DFT results

* TiWMn4 in F-43m: SevenNet-l3i5 (machine-learned potential) bulk modulus 207 GPa
* WN in No. 62: PBEsol Debye temperature from elastic constants 585.0 K
* CsRbWO4 in No. 82, fixed CsRbOsO4 cell: r2SCAN+rVV10 (remark: doubtful) hole effective mass (harmonic mean over directions) 4.891 m₀
* PbSb2O6 in P-31m: r2SCAN0 calculated electronic band gap 4.40 eV; vs observed: band gap 3.54 eV (powder, UV-vis diffuse reflectance)
* COSe in No. 160: HSE06+D3 lattice parameter along the a axis 6.649 Å, unit-cell parameter c 6.036 Å, D_calc 2.306 g/cc, mean distance to the closest neighbouring atom 1.340 Å, shortest center-to-vertex distance in the C coordination polyhedron 1.159 Å, largest C–ligand distance in the first coordination shell 1.159 Å
* TaAu6Sb in No. 123: r²SCAN frequency of the lowest Γ-point optical mode (negative values denote imaginary frequencies) 23.36 1/cm
* MnAl in No. 221, under uniaxial strain of +1.5% in the [111] direction: LDA mean atomic volume 11.9 Å^3/atom
* Bi3SbSeTe5 in No. 160, biaxially strained by +2% in the (0001) plane: GFN1-xTB (tight binding) mean atomic volume 29.9 Å^3/atom
* TiVB2 in No. 26: r²SCAN lattice parameter along the a axis 2.993 Å, lattice constant b 4.455 Å, unit-cell parameter c 5.877 Å, D_calc 5.105 g/cc, mean distance to the closest neighbouring atom 2.031 Å, shortest center-to-vertex distance in the B coordination polyhedron 1.785 Å
* MgAs4Se8 in No. 12: rev-vdW-DF2 calculated electronic band gap 0.00 eV
* ZrNiSi3 in No. 65: HISS+SOC mean atomic volume 14.6 Å^3/atom
* Hf3Pt in No. 223: HSE06 (remark: without LO-TO splitting) maximum zone-center phonon frequency (no LO-TO splitting) 192 1/cm
* Ba3Zn2Pb2Ge2 in Cm: r2SCAN+SOC density of states N(E) averaged over approximately E_F ± 0.2 eV 0.211 states/eV per atom
* Rh6FeIr in No. 164: PBEsol+DMFT calculated electronic band gap 0.00 eV
* Zr5Ga2C3 in No. 166: r²SCAN bulk modulus 146 GPa
* Sr2PdCoSi2 in P-4m2: PBEsol D_calc 4.789 g/cc, mean distance to the closest neighbouring atom 2.624 Å, lattice parameter along the a axis 3.988 Å, unit-cell parameter c 8.650 Å, average Pd-site bond length (4 nearest neighbors) 2.354 Å
* BaAgN in No. 15, +2.4% strain along the [010] axis, no transverse cell relaxation: HSE06 calculated electronic band gap 1.26 eV
* Yb2AgAuIn4 in No. 38, under uniaxial strain of -3% in the [010] direction: r²SCAN mean atomic volume 23.2 Å^3/atom
* BaCd2P2 in No. 164, biaxially strained by -3% in the (11-20) plane: PET-OMAD-S (machine-learned potential) (remark: without LO-TO splitting) maximum zone-center phonon frequency (no LO-TO splitting) 284 1/cm; vs observed: unstrained BaCd2P2 (P-3m1): highest zone-centre phonon 262 cm⁻¹ (powder, Raman)
* Ag2CdGeS4 in No. 121: PBEsol lattice parameter along the a axis 5.578 Å, unit-cell parameter c 11.48 Å, D_calc 4.919 g/cc, mean distance to the closest neighbouring atom 2.348 Å; vs observed: Ag2CdGeS4 (orthorhombic): density 4.827 g/cm³ (calculated from X-ray cell)
* Te2O2SeS in No. 6: LDA electron effective mass m* 0.27 m₀
* BeCd5Te6 in No. 156, biaxially strained by +2.4% in the (11-20) plane: r²SCAN lattice parameter along the a axis 4.576 Å, unit-cell parameter c 23.06 Å, D_calc 5.439 g/cc, mean distance to the closest neighbouring atom 2.757 Å, shortest center-to-vertex distance in the Cd coordination polyhedron 2.831 Å, largest Cd–ligand distance in the first coordination shell 2.874 Å
* MnFePtNi in No. 47: WC (remark: doubtful: it includes the strain energy of another functional's geometry) formation enthalpy -0.19 eV atom⁻¹
* Ca2CdAsBi in Cmc21: HSE06 calculated electronic band gap 0.84 eV